When Cr2FeAl in Pmmm is calculated with mTASK (remark: doubtful), the DOS near EF (about ±0.4 eV) is 0.630 states/eV per atom, the spin polarization near the Fermi level is -34.52 % and the largest single-site spin moment (m_max) is 3.247 μB.
When CuPb2As3 in Cc is calculated with r2SCAN+SOC, the DOS near EF (about ±0.4 eV) is 0.208 states/eV per atom.
We ran DFT (PBEsol) on HfZrCrMo3 in R3m and found that its DOS near EF (about ±0.4 eV) is 0.665 states/eV per atom, its modulus of rigidity (Hill average) is 64.96 GPa, its aggregate Young's modulus Y (VRH) is 176.2 GPa, its frequency of the highest optical mode at Γ in the computed cell is 345.2 cm⁻¹, its energy of mixing ΔE_mix (reference states: HfZrCr4 and HfZrMo4, both in space group F-43m) is 14.14 meV per atom and its ν_VRH is 0.356.
When Ca2Sn3Zn in P1 is calculated with DFT (r2SCAN), the DOS near EF (about ±0.4 eV) is 0.415 states/eV per atom.
When In4Sb3As in Pm-3m is calculated with hybrid DFT (HSE06), the DOS near EF (about ±0.4 eV) is 0.489 states/eV per atom and the frequency of the highest optical mode at Γ in the computed cell is 144.7 cm⁻¹.
When Hf3ZrTi2Au3Cu3 in Cmm2 (-1.2% uniaxial deformation along [001]) is calculated with r2SCAN+SOC, the DOS near EF (about ±0.4 eV) is 0.509 states/eV per atom.
We ran PBEsol+SOC on SrMgScPt2 in F222 and found that its DOS near EF (about ±0.4 eV) is 0.505 states/eV per atom.
We ran AM05 on HfTi3Ta4Ge4 in I4mm and found that its DOS near EF (about ±0.4 eV) is 0.568 states/eV per atom.
We ran DFT (PBEsol) on NbTi5C6 in P-3m1 (-1.5% uniaxial strain along [0001]) and found that its DOS near EF (about ±0.4 eV) is 0.218 states/eV per atom, its strain energy is 3.107 meV per atom and its stress along the uniaxial loading direction (positive for tension) is -6.629 GPa.
When Ti2AlAg in P4/mmm is calculated with DFT (PBEsol), the DOS near EF (about ±0.4 eV) is 1.125 states/eV per atom, the frequency of the highest optical mode at Γ in the computed cell is 319.2 cm⁻¹ and the energy of mixing ΔE_mix (reference states: TiAl and TiAg, both in space group P4/mmm) is -9.684 meV per atom.
We ran rSCAN on NbTeS in P2/m and found that its DOS near EF (about ±0.4 eV) is 0.514 states/eV per atom.
We ran HSE06+D3(BJ) on Mo3SnS7Te in P3m1 and found that its DOS near EF (about ±0.4 eV) is 0.055 states/eV per atom.
We ran DFT (r2SCAN) on PbGe13 in I-4m2 and found that its DOS near EF (about ±0.4 eV) is 0.056 states/eV per atom.
We ran DFT (PBEsol) on Cu10SnGe in C2/m and found that its DOS near EF (about ±0.4 eV) is 0.292 states/eV per atom, its frequency of the highest optical mode at Γ in the computed cell is 244.2 cm⁻¹ and its energy of mixing ΔE_mix (reference states: Cu5Ge and Cu5Sn, both in space group Cmmm) is 7.114 meV per atom.
When NiPd3Zn4As4 in P-43m is calculated with hybrid DFT (HSE06), the DOS near EF (about ±0.4 eV) is 0.260 states/eV per atom and the frequency of the highest optical mode at Γ in the computed cell is 230.4 cm⁻¹.
When W3S8O in Cmmm (under 4 GPa) is calculated with DFT (r2SCAN), the DOS near EF (about ±0.4 eV) is 0.471 states/eV per atom.
When ZnCuSnSiAs4 in I-4 is calculated with DFT (r2SCAN), the DOS near EF (about ±0.4 eV) is 0.341 states/eV per atom, the frequency of the highest optical mode at Γ in the computed cell is 399.2 cm⁻¹ and the energy of mixing ΔE_mix (reference states: Zn2SnSiAs4 and Cu2SnSiAs4, both in space group I-42m) is 16.09 meV per atom.
We ran TM on Pb5SnS5Te in P3m1 and found that its DOS near EF (about ±0.4 eV) is 0.083 states/eV per atom.
When SnP2 in Pa-3 is calculated with DFT-LDA, the DOS near EF (about ±0.4 eV) is 0.261 states/eV per atom.
We ran DFT (PBEsol) on BaSr3Mg4 in Im-3m and found that its DOS near EF (about ±0.4 eV) is 0.895 states/eV per atom, its modulus of rigidity (Hill average) is 11.24 GPa, its aggregate Young's modulus Y (VRH) is 28.41 GPa, its frequency of the highest optical mode at Γ in the computed cell is 170.2 cm⁻¹, its energy of mixing ΔE_mix (reference states: BaMg and SrMg, both in space group Pmma) is 4.439 meV per atom and its ν_VRH is 0.265.
We ran DFT (PBEsol) on CeCuAl3 in Fmm2 and found that its DOS near EF (about ±0.4 eV) is 2.045 states/eV per atom, its spin polarization near the Fermi level is 47.53 % and its largest single-site spin moment (m_max) is 0.557 μB. As measured, CeCuAl3 (I4mm) has an ordered moment of 0.28 μB (for Ce, the largest in an amplitude-modulated structure, below 2.7 K, by neutron diffraction, on a single crystal).
We ran r2SCAN+SOC on Mg6Ti2NbPb3 in C2/m and found that its DOS near EF (about ±0.4 eV) is 0.608 states/eV per atom.
When Sr2Ca2Ru4SiGe3 in I4mm is calculated with rev-vdW-DF2, the DOS near EF (about ±0.4 eV) is 0.442 states/eV per atom.
When Mg6Hf2ZrIn3 in C2/m is calculated with DFT (r2SCAN), the DOS near EF (about ±0.4 eV) is 0.414 states/eV per atom, the frequency of the highest optical mode at Γ in the computed cell is 293.0 cm⁻¹ and the energy of mixing ΔE_mix (reference states: Mg2HfIn and Mg2ZrIn, both in space group P4/mmm) is -0.144 meV per atom.
We ran DFT (PBEsol) on B2 RuZr and found that its DOS near EF (about ±0.4 eV) is 0.377 states/eV per atom and its frequency of the highest optical mode at Γ in the computed cell is 228.2 cm⁻¹.
We ran hybrid DFT (HSE06) on Y6Cr2InN3 in C2/m (remark: not the ground state) and found that its DOS near EF (about ±0.4 eV) is 0.465 states/eV per atom, its spin polarization near the Fermi level is 6.87 %, its largest single-site spin moment (m_max) is 4.458 μB and its energy of mixing ΔE_mix (reference states: Y2InN and Y2CrN, both in space group R-3m) is -6.449 meV per atom.
We ran TPSS on B2 CaPd and found that its DOS near EF (about ±0.4 eV) is 0.379 states/eV per atom.
We ran hybrid DFT (HSE06) on SrAgF4 in I4/mcm and found that its DOS near EF (about ±0.4 eV) is 0.442 states/eV per atom.
When Zr6C5 in C2/m is calculated with HSEsol, the DOS near EF (about ±0.4 eV) is 0.206 states/eV per atom.
We ran r2SCAN+D3(BJ) on 3R-niobium disulfide in R3m and found that its DOS near EF (about ±0.4 eV) is 0.695 states/eV per atom and its frequency of the highest optical mode at Γ in the computed cell is 392.7 cm⁻¹.
When Zr2Mo3Cr in R-3m is calculated with HSEsol+SOC, the DOS near EF (about ±0.4 eV) is 0.471 states/eV per atom.
We ran DFT (PBEsol) on LaPrSc2Pt4Zn2 in C222 and found that its DOS near EF (about ±0.4 eV) is 1.228 states/eV per atom, its spin polarization near the Fermi level is 47.14 %, its largest single-site spin moment (m_max) is 2.022 μB and its energy of mixing ΔE_mix (reference states: LaScPt2Zn and PrScPt2Zn, both in space group I-4m2) is -0.154 meV per atom.